Task: estimate the r2SCAN result for calcium palladium silicide (CaPdSi) (space group P2₁3).
Answer: volume 21 Å³ per atom

Task: estimate the r2SCAN result for antifluorite Be₂B (space group Fm3̄m).
Answer: volume 8 Å³ per atom
Experiment gives it a volume of 8.49 Å³/atom (diffraction).

Task: estimate the r²SCAN+U result for CoGaO3 (space group R-3).
Answer: volume 9 Å³ per atom

Task: estimate the r²SCAN+rVV10 result for barium magnesium tin selenide (Ba₂MgSnSe₅) (space group Cmc2₁).
Answer: volume 29 Å³ per atom

Task: estimate the r²SCAN+rVV10 result for CsRbBrCl (space group F-43m).
Answer: volume 34 Å³ per atom

Task: estimate the r²SCAN+rVV10 result for the Ce-Au-Bi compound CeAuBi₂ (space group P4/nmm).
Answer: volume 27 Å³ per atom

Task: estimate the r2SCAN result for the Ti-Pd-Pt-Ga compound TiPdPtGa (space group F4̄3m).
Answer: volume 15 Å³ per atom

Task: estimate the r2SCAN result for the V-Mo-Al compound VMoAl (space group P3m1).
Answer: volume 15 Å³ per atom

Q: What does r2SCAN give for CaGeSeO₆ (space group P3̄1c)?
A: The volume is 12 Å³ per atom.

Task: estimate the r2SCAN result for Zr2Ni15Zn2 (space group R-3m).
Answer: volume 12 Å³ per atom

Task: estimate the r2SCAN result for potassium rhodium oxide (K₃Rh₂O₆) (space group R3̄).
Answer: volume 16 Å³ per atom

Q: What does r2SCAN give for the Nb-Co-Au compound Nb₂CoAu (space group P4/mmm)?
A: The volume is 16 Å³ per atom.

Task: estimate the r2SCAN result for the Fe-Zn compound Fe₂Zn (space group I4₁/amd).
Answer: volume 12 Å³ per atom

Task: estimate the r2SCAN result for the La-Y-Co compound LaYCo₂ (space group Pmc2₁).
Answer: volume 23 Å³ per atom

Task: estimate the r2SCAN result for MnCoB (space group Fmmm).
Answer: volume 9 Å³ per atom

Task: estimate the r²SCAN+rVV10 result for zinc gold fluoride (ZnAu₂F₈) (space group C2/m).
Answer: volume 13 Å³ per atom
As measured, ZnAu2F8 (P21/c) has a volume of 14.07 Å³/atom (diffraction).